First-principles data

Calculations on CGe3Si3Sn (No. 6) (biaxial ε_∥ = +2%, (001) plane) with GFN1-xTB (tight binding) yield a DOS near E_F (about ±0.2 eV) of 0.212 states/eV per atom, an E_strain of 4.455 meV/atom and a direction-averaged in-plane stress σ_ip (positive for tension) of 1.958 GPa.
Experiment gives LuO4Ta (P2/c) a volume of 11.92 Å³/atom (diffraction). Calculations on M'-LuO4Ta with DFT-r2SCAN yield a cell volume per atom of 12.0 Å^3/atom.
With DFT-PBE, we obtain for a 2D slab of GeSb2Te4 (remark: doubtful) an ionization energy of 5.01 eV.
Calculations on O9Pb3Ti2Zr (No. 65) (3 GPa) with MACE-MPA-0 (machine-learned potential) yield a cell volume per atom of 13.2 Å^3/atom.
With r2SCAN+D3(BJ), we obtain for HfTe2 (P63/mmc) a mass density of 7.761 g/cc, an average nearest-neighbour interatomic distance of 2.896 Å, a cell parameter a of 3.894 Å, a unit-cell edge length c of 14.13 Å and a shortest Hf nearest-neighbor distance of 2.896 Å.
Experiment gives unstrained LaNbO4 (C2/c) a volume of 13.95 Å³/atom (diffraction). With DFT-r2SCAN, we obtain for LaNbO4 (No. 88) (biaxial ε_∥ = +0.5%, (001) plane) a cell volume per atom of 14.2 Å^3/atom.
Calculations on CSi7 (No. 215) (biaxial ε_∥ = -0.8%, (111) plane) with PET-OMat-S (machine-learned potential) yield a cell volume per atom of 17.3 Å^3/atom.
Calculations on ordered Ge0.375Si0.625 (No. 8) (uniaxially strained by -0.75% along [100]) with DFT-PBEsol yield a cell parameter a of 12.83 Å, a lattice parameter b of 3.908 Å, a unit-cell edge length c of 6.758 Å, a mass density of 3.564 g/cc, an average nearest-neighbour interatomic distance of 2.367 Å and a minimum first-shell coordination distance d_min of Si of 2.342 Å.
With DFT-HSE06, we obtain for F4NaSc (No. 166) a calculated lowest direct bandgap of 8.661 eV.
Calculations on InN3ScY (No. 44) with DFT-PBEsol yield a B_0 of 182 GPa.
Calculations on ordered Sr0.5Ca0.5HfO3 (No. 225) with MACE-MPA-0 (machine-learned potential) yield a cell volume per atom of 14.0 Å^3/atom.
Calculations on C2NbZr (No. 166) (uniaxially strained by +1.5% along [0001]) with PET-MAD-S 1.6 (machine-learned potential) yield a cell volume per atom of 12.1 Å^3/atom.
With PET-MAD-S 1.6 (machine-learned potential), we obtain for Ir3O8W (No. 12) a B_0 of 234 GPa.
Calculations on AlB2-type B2Nb (No. 191) (uniaxially strained by -1% along [0001]) with SevenNet-l3i5 (machine-learned potential) yield a cell volume per atom of 9.3 Å^3/atom.
With DFT-PBE, we obtain for AgCu2Ni (No. 216) a formation energy of 0.16 eV per atom.
Calculations on CrO3V (No. 155) (biaxial ε_∥ = +1%, (0001) plane) with DFT-PBE yield a cell volume per atom of 10.0 Å^3/atom.
With DFT-PBEsol, we obtain for ordered Mg0.5Zn0.5O (No. 160) (4 GPa) a hole effective mass (harmonic mean over directions) of 0.791 m_e.
Calculations on Br2ClLiNa2 (No. 156) (biaxial ε_∥ = -2%, (0001) plane) with PET-OMat-S (machine-learned potential) yield a cell volume per atom of 23.2 Å^3/atom.
With PET-OMat-S (machine-learned potential), we obtain for Ni3Cu3Sn2 (Pmm2) a B_0 of 137 GPa.
With MS2, we obtain for D022 TiAl3 (I4/mmm) a DOS near E_F (about ±0.2 eV) of 0.422 states/eV per atom.
With PBE+D3(BJ), we obtain for MoSTe (No. 164) a cell volume per atom of 20.6 Å^3/atom.
With PW91, we obtain for C2SiTa (No. 186) a DOS near E_F (about ±0.2 eV) of 0.371 states/eV per atom.
With MACE-MPA-0 (machine-learned potential), we obtain for Zr4NbN5 (I4/mmm) a B_0 of 263 GPa.
Calculations on Ba2CaPb3O9 (P-3m1) with DFT-PBEsol yield a formation energy of -1.67 eV per atom.